DFT results

With GGA-PBEsol, we obtain for Zr2WRh (P4/mmm) a computed bandgap of 0.00 eV.

With GW (G0W0 from r²SCAN), we obtain for Sc2GaAl2N5 (R3m) a computed bandgap of 1.91 eV.

With HSE, we obtain for PtAl5 (P-3m1) a computed bandgap of 0.00 eV.

Calculations on Ru2Pt (P-6m2) with HSEsol yield a computed bandgap of 0.00 eV.

With GGA-PBEsol, we obtain for RbLaIn2Cl6 (R3) (+0.8% biaxial strain in the (10-10) plane) a computed bandgap of 3.07 eV.

Calculations on LaPbSbO6 (P312) with evGW0@PBEsol yield a computed bandgap of 3.77 eV.

Calculations on CsK2As (Fm-3m) with TM yield a computed bandgap of 1.23 eV.

With HSE12s, we obtain for BaLaRh2Ge2 (P4mm) (remark: doubtful: it relaxed to a cell whose proportions differ from the given one's by over 8%) a computed bandgap of 0.00 eV.

With PBEsol+DMFT, we obtain for NbAg3Au (Cm) a computed bandgap of 0.00 eV.

With TASK, we obtain for Ag2Ga2S3Te (C2) (+1.5% biaxial strain in the (001) plane) a computed bandgap of 1.93 eV.

Calculations on Cd5S2Se2Te (Imm2) with r²SCAN+rVV10 yield a computed bandgap of 0.91 eV.

With BEEF-vdW, we obtain for MoNb2N3 (Cm) a computed bandgap of 0.00 eV.

With DD-r²SCANH, we obtain for Cs2SrOsO6 (Fm-3m) a computed bandgap of 3.01 eV.

Calculations on Ta2TiWC2 (P3m1) with HSE yield a computed bandgap of 0.00 eV.

With HSE12s, we obtain for indium trihydride (Immm) a computed bandgap of 0.00 eV.

With GGA-PBEsol, we obtain for TaRhZn2 (P4mm) a computed bandgap of 0.00 eV.

Calculations on InGaSSe (R3m) (-2% biaxial strain in the (0001) plane) with HSE06+D3(BJ) yield a computed bandgap of 1.95 eV.

With LDA, we obtain for cinnabar (mercury sulfide) (P3_221) a computed bandgap of 1.21 eV. Experiment gives it a band gap of 2.0 eV.

Calculations on Cs2ZnTiTe4 (I-42m) with HSE yield a computed bandgap of 2.18 eV.

Calculations on potassium nitrite (Cm) with DD-RSH-CAM yield a computed bandgap of 8.49 eV.

Calculations on PoO2 (Fm-3m) (+3% biaxial strain in the (001) plane, other dimensions held) with SOGGA yield a computed bandgap of 1.25 eV.

Calculations on Al4SeS3 (Cm) (on the lattice of Ga4SeS3) with M06-SX yield a computed bandgap of 2.01 eV.

Calculations on HfSTe (P-3m1) with r²SCAN+rVV10 yield a computed bandgap of 0.00 eV.

With BEEF-vdW, we obtain for Au5Zn (P2/m) a computed bandgap of 0.00 eV.

With HSE06+D3(BJ), we obtain for MoWSe4 (P-6m2) a computed bandgap of 1.15 eV. In experiments on Mo0.5W0.5Se2 (monolayer, P63/mmc), the optical gap is 1.57 eV (monolayer, 300 K, photoluminescence).

Calculations on ZrMo2O8 (P-3m1) with vdW-DF-cx+U yield a computed bandgap of 3.34 eV.

With WC, we obtain for MoVW2 (F-43m) a computed bandgap of 0.00 eV.

With r²SCAN, we obtain for C3Si2 (I4_1/amd) a computed bandgap of 0.00 eV.

Calculations on molybdenum phosphide (Cmcm) with r²SCAN-L yield a computed bandgap of 0.00 eV. Experimentally, MoP (P-6m2) has a band gap of 0 eV (a metal, no gap).

With HISS, we obtain for KCdSbI5Br (P1) a computed bandgap of 3.33 eV.

Calculations on Hf3ZrSe8 (P-3m1) (at 1 GPa) with HSE yield a computed bandgap of 0.90 eV.

With sX-LDA, we obtain for La3YO (Pm-3m) (on the lattice of La3InO) a computed bandgap of 0.00 eV.